Calculated properties

monoclinic PtNi3Ge2Si2 (space group Pm), Cu(Ni) (site 6 of 6), 8.33% Cu substitution
functional: DFT (PBEsol)
unit cell dimension a: 5.310 Å
cell length b: 3.469 Å
c lattice constant: 11.61 Å
mean dopant–neighbour distance over the 10 closest atoms: 2.621 Å
volume change per atom: 0.693 %

orthorhombic MoCo2B4 (space group Immm)
functional: r2SCAN meta-GGA
unit cell dimension a: 3.013 Å
cell length b: 3.045 Å
c lattice constant: 12.37 Å
density ρ: 7.526 g cm⁻³
average nearest-neighbor distance: 1.926 Å
shortest interatomic distance: 1.784 Å
expt.: a = 3.013, b = 3.072, c = 12.524 Å (single crystal, 293 K, single-crystal X-ray diffraction, on the paper's own axes)

hexagonal Ba2H3NO6 (space group P-62m), Na(Ba), substituted fraction x = 1/4
functional: DFT (PBEsol)
remark: doubtful: a reported test of magnetic order or of stability may not show what is said of it
unit cell dimension a: 6.805 Å
c lattice constant: 3.646 Å
mean dopant–neighbour distance over the 15 closest atoms: 2.786 Å
volume change per atom: -6.055 %

SnGe7 (space group Amm2), As substituting for Ge (site 2 of 5), 3.57% As
functional: r2SCAN meta-GGA
unit cell dimension a: 4.112 Å
cell length b: 8.215 Å
c lattice constant: 11.65 Å
mean dopant–neighbour distance over the 4 closest atoms: 2.551 Å
volume change per atom: 1.008 %

4H-elemental silver (space group P63/mmc), Au(Ag) (site 2 of 2), 6.25% Au substitution
functional: DFT (PBEsol)
unit cell dimension a: 2.868 Å
c lattice constant: 9.367 Å
mean dopant–neighbour distance over the 12 closest atoms: 2.869 Å
volume change per atom: 0.064 %

triclinic Sb6SeTe8 (space group P1)
functional: PBE+D3(BJ)
unit cell dimension a: 4.245 Å
cell length b: 10.20 Å
c lattice constant: 11.23 Å

MgCdS2 (space group I-42d)
functional: r2SCAN meta-GGA
unit cell dimension a: 5.764 Å
c lattice constant: 11.54 Å

MoWS4, two-dimensional (2D) nanosheet
functional: DFT (PBEsol)
unit cell dimension a: 3.144 Å
cell length b: 5.446 Å
vertical distance between the top and bottom atoms: 3.124 Å